Q: What does hybrid DFT (HSE06) give for SrRhO<sub>6</sub>I (No. 149)?
A: The lattice parameter a is 5.183 Å, the c is 5.394 Å, the calculated density is 5.472 g/cm3 and the mean nearest-neighbor separation is 1.973 Å.

Q: What does DFT (r2SCAN) give for Ba<sub>4</sub>SbCl<sub>5</sub> (No. 71)?
A: The lattice parameter a is 4.929 Å, the b lattice parameter is 8.791 Å, the c is 17.68 Å, the calculated density is 3.677 g/cm3 and the mean nearest-neighbor separation is 3.181 Å.

Q: What does hybrid DFT (HSE06) give for CuCd<sub>2</sub>As<sub>2</sub>O<sub>8</sub> (No. 2)?
A: The lattice parameter a is 5.027 Å, the b lattice parameter is 5.755 Å, the c is 7.048 Å, the calculated density is 5.189 g/cm3, the mean nearest-neighbor separation is 1.784 Å and the avg. distance from Cd to its 5 NNs is 2.272 Å.

Q: What does DFT (r2SCAN) give for BaSrSc<sub>2</sub>Te<sub>6</sub> (No. 8)?
A: The lattice parameter a is 15.81 Å, the b lattice parameter is 5.815 Å, the c is 8.445 Å, the calculated density is 4.737 g/cm3, the mean nearest-neighbor separation is 2.937 Å and the β (conventional cell) is 102.7 deg.

Q: What does DFT (PBEsol) give for CrWPt<sub>2</sub> (No. 12)?
A: The lattice parameter a is 5.350 Å, the b lattice parameter is 7.919 Å, the c is 2.702 Å, the calculated density is 18.16 g/cm3, the mean nearest-neighbor separation is 2.675 Å and the avg. distance from Cr to its 12 NNs is 2.726 Å.

Q: What does DFT (r2SCAN) give for In<sub>3</sub>AlP<sub>3</sub>As (No. 38) (-1.2% biaxial strain in the (010) plane)?
A: The lattice parameter a is 4.090 Å, the b lattice parameter is 8.325 Å, the c is 11.55 Å, the calculated density is 4.553 g/cm3, the mean nearest-neighbor separation is 2.462 Å and the smallest first-neighbour distance of aluminum is 2.387 Å.

Q: What does DFT (r2SCAN) give for CaO<sub>2</sub> (No. 71) (-2.25% biaxial strain in the (100) plane)?
A: The lattice parameter a is 4.089 Å, the b lattice parameter is 4.091 Å, the c is 4.478 Å, the calculated density is 3.195 g/cm3, the mean nearest-neighbor separation is 1.790 Å and the smallest first-neighbour distance of oxygen is 1.504 Å.
Measurements on unstrained CaO2 (I4/mmm) find a density of 3.23 g/cm³.

Task: estimate the r²SCAN+rVV10 result for PbZnS2 (Pmn21) (at 1 GPa).
Answer: lattice parameter a 3.919 Å, b lattice parameter 11.30 Å, c 4.379 Å, calculated density 5.767 g/cm3, mean nearest-neighbor separation 2.467 Å and smallest first-neighbour distance of sulfur 2.259 Å

Q: What does DFT (r2SCAN) give for orthorhombic WP<sub>2</sub> (+2% biaxial strain in the (001) plane)?
A: The lattice parameter a is 3.245 Å, the b lattice parameter is 11.40 Å, the c is 4.928 Å, the calculated density is 8.957 g/cm3, the mean nearest-neighbor separation is 2.280 Å and the smallest first-neighbour distance of phosphorus is 2.167 Å.
In experiments on WP2 (Cmc21), a = 3.168, b = 11.165, c = 4.975 Å (295 K, X-ray diffraction, on the paper's own axes). In experiments on unstrained WP2 (MoP2 type, Cmc21), the density is 9.17 g/cm³.

Task: estimate the DFT (r2SCAN) result for YNiSi2 (R-3m).
Answer: lattice parameter a 3.858 Å, c 15.30 Å, calculated density 5.147 g/cm3 and mean nearest-neighbor separation 2.473 Å

Task: estimate the DFT (r2SCAN) result for BaAu<sub>2</sub>O<sub>2</sub> (No. 141).
Answer: lattice parameter a 6.007 Å, c 10.61 Å, calculated density 9.772 g/cm3, mean nearest-neighbor separation 2.148 Å and avg. distance from Ba to its 2 NNs 2.610 Å

Q: What does DFT (r2SCAN) give for PtNi<sub>2</sub> (No. 63)?
A: The lattice parameter a is 3.612 Å, the b lattice parameter is 11.03 Å, the c is 3.704 Å, the calculated density is 14.07 g/cm3 and the mean nearest-neighbor separation is 2.535 Å.

Q: What does DFT (r2SCAN) give for InAl<sub>2</sub>P<sub>3</sub> (No. 156) (+1% biaxial strain in the (0001) plane)?
A: The lattice parameter a is 4.007 Å, the c is 9.691 Å, the calculated density is 3.225 g/cm3, the mean nearest-neighbor separation is 2.396 Å, the smallest first-neighbour distance of aluminum is 2.353 Å and the distance from Al to its farthest first-shell neighbor is 2.426 Å.

Q: What does DFT (r2SCAN) give for Cs<sub>2</sub>VOF<sub>5</sub> (No. 107)?
A: The lattice parameter a is 6.277 Å, the c is 9.208 Å, the calculated density is 3.916 g/cm3 and the mean nearest-neighbor separation is 2.098 Å.

Task: estimate the DFT (r2SCAN) result for Ti<sub>4</sub>NbMo<sub>3</sub>C<sub>4</sub> (No. 160).
Answer: lattice parameter a 5.990 Å, c 14.95 Å, calculated density 6.654 g/cm3 and mean nearest-neighbor separation 2.105 Å

Task: estimate the DFT (r2SCAN) result for hexagonal delafossite ScCuO<sub>2</sub> (at 5 GPa).
Answer: lattice parameter a 3.178 Å, c 11.35 Å, calculated density 4.700 g/cm3, mean nearest-neighbor separation 1.886 Å, smallest first-neighbour distance of scandium 2.101 Å and distance from Sc to its farthest first-shell neighbor 2.101 Å
Measurements on ScCuO2 (P63/mmc) at ambient pressure find a = 3.216, c = 11.409 Å (11 K, diffraction).